Simulation summary

PW91 run on LuLaRu6Si4 (P6/mmm), at 1.5 GPa finished: density of states N(E) averaged over approximately EF ± 0.4 eV = 0.805 states/eV per atom
DFT (PBE) run on K₂TaNbO₆ (potassium tantalum niobium oxide) (P4mm, #99), -0.8% isotropic strain within the (001) plane finished: out-of-plane strain ε⊥ for the (001) orientation = 1.180 %
PET-MAD-S 1.6 (machine-learned potential) run on ordered Ag₂Sb₀.₅As₀.₅ (P4mm, #99) (remark: without LO-TO splitting) finished: highest-frequency Γ mode without LO–TO splitting = 160 cm^-1
PET-OMat-S (machine-learned potential) run on ordered Ge₀.₅Si₂.₅N₄ (Pm, #6), +2% axial strain in the [010] direction finished: E_strained − E_unstrained = 5.854 meV per atom, longitudinal stress in uniaxial tension (+) or compression (−) = 8.493 GPa
optB88-vdW run on WSeTe (R3m) finished: calculated band gap Eg = 0.86 eV
DFT (PBE) run on Ti3VO8 (Cm), -1.5% biaxial strain in the (001) plane, other dimensions held finished: calculated band gap Eg = 0.28 eV
AM05 run on awaruite (FeNi₃) finished: average volume per atom = 10.5 A^3/atom; vs experiment: volume = 11.14 Å³/atom (diffraction)
PET-OMat-S (machine-learned potential) run on Ti₂NbN₃ (titanium niobium nitride) (Immm, #71), +1.5% axial strain in the [100] direction finished: average volume per atom = 10.2 A^3/atom
WC run on ScYSi₂O₇ (C2/m, #12) (remark: doubtful: it includes the strain energy of another functional's geometry) finished: ΔHf = -3.29 eV/atom
DFT (PBE) run on ZnO (zinc oxide) (P4₂/mnm, #136) (remark: without LO-TO splitting) finished: highest-frequency Γ mode without LO–TO splitting = 550 cm^-1; vs experiment: ZnO (P63mc): highest zone-centre phonon = 552 cm⁻¹ (the silent B1 mode, at 10 K, by inelastic neutron scattering, on a single crystal)
DFT (r2SCAN) run on Sn3Si5 (P3m1) finished: density of states N(E) averaged over approximately EF ± 0.2 eV = 0.042 states/eV per atom
DFT (PBEsol) run on VO₂(R), +1.2% isotropic strain within the (110) plane finished: calculated band gap Eg = 0.00 eV; vs experiment: unstrained VO2 (monoclinic M1, P21/c): band gap = 0.7 eV (approximate, insulating phase below 68 C)